Calculated properties

According to DD-RSH-CAM, Mg2MnBr6 (P-31m) has a largest spin moment on one atom of 4.747 μB.
According to HSEsol, MoV3Se8 (Pm) has a largest spin moment on one atom of 1.234 μB.
According to DFT-r2SCAN, CsKNaUCl6 (F-43m) has a largest spin moment on one atom of 2.907 μB.
At the HISS level, a (001)-oriented LiMnF4 surface (P21/c) (13.1 Å thick) shows a largest spin moment on one atom of 3.465 μB.
At the HISS level, a (100)-oriented BaMnAs2O8 surface (C2/m) (12.1 Å thick) (remark: not the ground state) shows a largest spin moment on one atom of 2.759 μB.
At the r2SCAN+rVV10 level, NaSr2RuO6 (P21/c) shows a largest spin moment on one atom of 0.617 μB.
At the r2SCAN+D3(BJ) level, CuRuBr6 (C2/m) shows a largest spin moment on one atom of 1.330 μB.
According to r2SCAN+rVV10, an ultrathin sheet of FeMoO4Cl (P4/nmm) (1-layer) (remark: not the ground state) has a largest spin moment on one atom of 4.020 μB.
At the DFT (LDA) level, a (11-20)-oriented CsYMnBr6 surface (P312) (3.5 Å thick) shows a largest spin moment on one atom of 4.254 μB.
At the DFT-HSE06 level, a (001)-oriented NaCrF6 surface (Fm-3m) (8.1 Å thick) shows a largest spin moment on one atom of 0.893 μB.
According to DFT-PBEsol, Sr2NiTeO6 (I4/m) (remark: not the ground state) has a largest spin moment on one atom of 1.539 μB.
At the optB88-vdW level, CaCoS2O8 (C2/m) shows a largest spin moment on one atom of 2.621 μB.
According to BLYP, a (100)-oriented TiMnO4 surface (I-4m2) (7.4 Å thick) has a largest spin moment on one atom of 2.627 μB.
At the DFT-PBEsol level, a neutral K vacancy defect (20-fold site) in glaserite-type K3YbV2O8 (28 atoms/cell) (remark: doubtful; 4f levels left out; 4f moments left out) shows a largest spin moment on one atom of 0.311 μB.
Measurements on Ba2LaRuO6 (P-1) find an ordered moment of 1.96 μB (powder, for Ru, neutron diffraction). At the WC level, Ba2LaRuO6 (P-1) (remark: not the ground state) shows a largest spin moment on one atom of 1.887 μB.
At the DFT-HSE06 level, Rb3CrF6 (Fm-3m) shows a largest spin moment on one atom of 2.581 μB.
According to TASK, a neutral Br vacancy defect in Sr2SbBr (R-3m) (28 atoms/cell) has a largest spin moment on one atom of 0.013 μB.
According to rVV10, a sheet of V2Sn3S10 (C2/m) (2 layers) has a largest spin moment on one atom of 0.990 μB.
At the SOGGA11 level, Br replacing O (site 1 of 2) in ScAlO3 perovskite (Pnma) (1 out of 24) (remark: doubtful: the cell, or its vacuum, may be too small for this result) shows a largest spin moment on one atom of 0.382 μB.
According to DFT-r2SCAN, a (100) slab of CuNb2O6 (about 11 Å thick, orientation given in the ordered crystal's axes, with sulfur in place of the outermost oxygen) has a largest spin moment on one atom of 0.689 μB.
At the DFT-PBEsol level, Li2MnTeO6 (R3) shows a largest spin moment on one atom of 2.456 μB.
At the DFT-r2SCAN level, TiCoPtAl (R3m) shows a largest spin moment on one atom of 1.667 μB.
According to SCAN+rVV10, MnN4H8Cl2 (C2/m) has a largest spin moment on one atom of 4.529 μB.
At the DFT-PBEsol level, Mo replacing Ta in M'-YTaO4 (P2/c) (1 out of 4) (remark: doubtful: differences from other cells or methods may come from unequal k-meshes, smearings or other settings) shows a largest spin moment on one atom of 0.508 μB.
According to r2SCANh, a neutral Cs vacancy defect (next to 7 Au) in Cs4Au3Ag (Pmm2) (32 atoms/cell) has a largest spin moment on one atom of 0.069 μB.
At the r2SCAN+D3(BJ) level, a neutral In vacancy defect (site 1 of 2) in In2Ga2S3Te (P3m1) (32 atoms/cell) shows a largest spin moment on one atom of 0.102 μB.
At the HSEsol level, ZrMo3S5Te3 (P3m1) shows a largest spin moment on one atom of 0.350 μB.
According to DFT-HSE06, Cr5Te6Se2 (C2/m) has a largest spin moment on one atom of 3.423 μB.
According to r2SCAN+SOC, a sheet of Na2UI6 (R-3) (2 layers) has a largest spin moment on one atom of 2.113 μB and a largest orbital moment on one atom, in size of 1.005 μB.
At the r2SCAN+rVV10 level, P replacing O (4-fold site) in γ-Ba4Ta2O9 (P63/m) (1 out of 18) (remark: doubtful: differences from other cells or methods may come from unequal k-meshes, smearings or other settings) shows a largest spin moment on one atom of 0.502 μB.
At the DD-r2SCANH level, a neutral Ta-on-Li antisite in LiTaIrAl (F-43m) (32-atom cell) shows a largest spin moment on one atom of 0.744 μB.
Measurements on ScFeO3 (R3c) find an ordered moment of 3.71 μB (for Fe, 5 K, neutron powder diffraction). At the DFT-r2SCAN level, ScFeO3 (Pnma) shows a largest spin moment on one atom of 4.051 μB.